First-principles data

| compound | space group | case | experimental value | functional | calculated energy band gap [eV] |
|---|---|---|---|---|---|
| SrTiF6 | R-3 | - | - | B3LYP | 7.26 |
| LiGeNO | Pmmn | - | - | DFT (LDA) | 2.05 |
| Te2Se | R3m, rhombohedral | +2.4% biaxial strain in the (0001) plane | - | HSE06+D3(BJ) | 0.48 |
| InMoO4F | C2/m, monoclinic | -3% uniaxial strain along [001] | - | DFT-HSE06 | 5.49 |
| MgGeN2 | R3m | - | MgGeN2 (Pna21): band gap = 4.28 eV (film, optical transmittance) | mBJ+SOC | 1.26 |
| Ta3Ru4Cu | Pmmm, orthorhombic | +1.5% uniaxial strain along [001] | - | HISS+SOC | 0.00 |
| AlBP2 | P-4m2, tetragonal | +1% biaxial strain in the (001) plane | - | TASK | 1.35 |
| Pb4SiGe3 | P3m1, trigonal | -2.25% biaxial strain in the (10-10) plane, other dimensions held | - | DFT-PBEsol | 0.00 |
| cubic antiperovskite Ca3GeO | Pm-3m | - | Ca3GeO (Imma): optical gap = 0.8 eV (from a Tauc plot for a direct gap, at room temperature, by diffuse reflectance, on a pressed powder) | B3PW91 | 0.94 |
| ZnPbP2 | I-42d, tetragonal | +1% biaxial strain in the (001) plane | - | DFT-HSE06 | 0.51 |
| B8 aluminum monophosphide | - | at 4 GPa | AlP (F-43m) at ambient pressure: band gap = 2.45 eV (300 K) | HSE12s | 0.00 |
| NaHClBr | Cm | -0.75% biaxial strain in the (100) plane | - | DFT-HSE06 | 5.67 |
| RbLi2ScAs2 | P-3m1, trigonal | - | - | DFT-PBEsol | 0.72 |
| Cs2La2SSe3 | P3m1, trigonal | +0.75% biaxial strain in the (0001) plane | - | HSE12 | 3.33 |
| Nb2Ru5Ir | Amm2, orthorhombic | on the lattice of V2Ru5Ir | - | HSEsol | 0.00 |
| Cu2IrAg | Pmmm, orthorhombic | on the lattice of Ru2IrAg | - | rev-vdW-DF2 | 0.00 |